Simulation summary

| Crystal | Space group | System | Theory | Remark | Result | experimental value |
|---|---|---|---|---|---|---|
| CH6N4O4 | P2_1/c | pressure: 8 GPa | r2SCAN+D4 | - | atomic volume 7.0 Å³/atom | CH6N4O4 (P21/c) at ambient pressure: volume 9.09 Å³/atom (296 K, diffraction) |
| Mn2Te | Cmcm | - | rVV10 | not the ground state; doubtful | average DOS within approximately ±0.2 eV of the Fermi level 0.706 states/eV per atom; spin polarisation near the Fermi level 17.48 %; maximum spin magnetic moment on a single atom 2.907 μB | - |
| MgPb3S3Se | R3m | under biaxial strain of +3% in the (0001) plane | AM05 | - | strain energy per atom 11.00 meV/atom; mean biaxial stress (tension positive) 2.407 GPa | - |
| NbSn2 | P6422 | - | r2SCAN | - | atomic volume 20.7 Å³/atom | NbSn2 (Fddd): volume 22.12 Å³/atom (diffraction) |
| anti-CdI2-type Ta2C | - | - | vdW-DF-C09 | doubtful | mean Fermi speed 4.063 10⁵ m/s | - |
| Ag2CdSiS3Te | Cm | - | r2SCAN | - | atomic volume 24.2 Å³/atom | - |
| Ru | - | [11-20] axis strained uniaxially by +1.5% | PBEsol | - | computed band-gap energy 0.00 eV | unstrained Ru (P63/mmc): band gap 0 eV (a metal, no gap) |
| Ca3BiClBr2 | P4/mmm | - | SevenNet-0+D3(BJ) (machine-learned potential) | - | atomic volume 32.0 Å³/atom | - |
| Cu2SnSb | Amm2 | - | PET-OMat-S (machine-learned potential) | - | compression modulus 74 GPa | - |
| ZnSnS2 | Pmmm | - | r2SCAN | - | enthalpy of formation -0.47 eV atom⁻¹ | - |
| V8Ta | I4/mmm | under biaxial strain of -0.75% in the (001) plane | PBEsol | - | average DOS within approximately ±0.2 eV of the Fermi level 1.627 states/eV per atom; strain energy per atom 1.520 meV/atom; mean biaxial stress (tension positive) -2.268 GPa | - |
| ScCoC | P4_2/mmc | collinear AFM, moments changing sign from one (110) plane to the next | PBEsol | - | atomic volume 12.6 Å³/atom | - |